Calculated properties

r2SCAN gives Co₂BeGe (cobalt beryllium germanide) in Fm3̄m a volume per atom of 10.1 A^3/atom.

r²SCAN+U gives Tl₂UBr₂Cl₄ in C2/m a volume per atom of 33.2 A^3/atom.

r²SCAN+rVV10 gives the In-Sn-Bi compound In₆SnBi₄ in P6̄m2 a volume per atom of 29.3 A^3/atom.

r²SCAN+U predicts that Ag₂MgCoF₆ (silver magnesium cobalt fluoride) in P2₁/c has a volume per atom of 12.2 A^3/atom.

r2SCAN gives Dy5Ru19P12 in P-62m a volume per atom of 14.7 A^3/atom.

r²SCAN+U gives Rb3CrF6 in Fm-3m a volume per atom of 18.4 A^3/atom.

r2SCAN predicts that Ag₂IrCl₂F₄ in P1̄ has a volume per atom of 17.6 A^3/atom.

r2SCAN gives Hf2TiAuC in P4/mmm a volume per atom of 16.5 A^3/atom.

r²SCAN+rVV10 predicts that C₃H₅N₇O₂ in Cc has a volume per atom of 9.3 A^3/atom. Experimentally, it has a volume of 9.75 Å³/atom (173 K, diffraction).

r2SCAN predicts that the Mg-Cu-Au-Sn compound Mg₂CuAu₄Sn in R3̄m has a volume per atom of 17.6 A^3/atom.

r2SCAN gives Na₄CrNp₃N₈ (sodium chromium neptunium nitride) in C2/m a volume per atom of 13.6 A^3/atom.

r2SCAN gives TlPuO₃(SeO₃) in P1 a volume per atom of 18.6 A^3/atom.

r2SCAN gives AgRhF₆ (silver rhodium fluoride) in P1̄ a volume per atom of 13.4 A^3/atom.

r2SCAN gives Sc8NiSn2 in C2/m a volume per atom of 22.2 A^3/atom.

r2SCAN gives L12 Pt3Ga in Pm-3m a volume per atom of 14.9 A^3/atom. Experimentally, Pt3Ga (P4/mbm) has a volume of 14.76 Å³/atom (diffraction).

r²SCAN+rVV10 predicts that Al₂Se₂IBr in Cm has a volume per atom of 30.3 A^3/atom.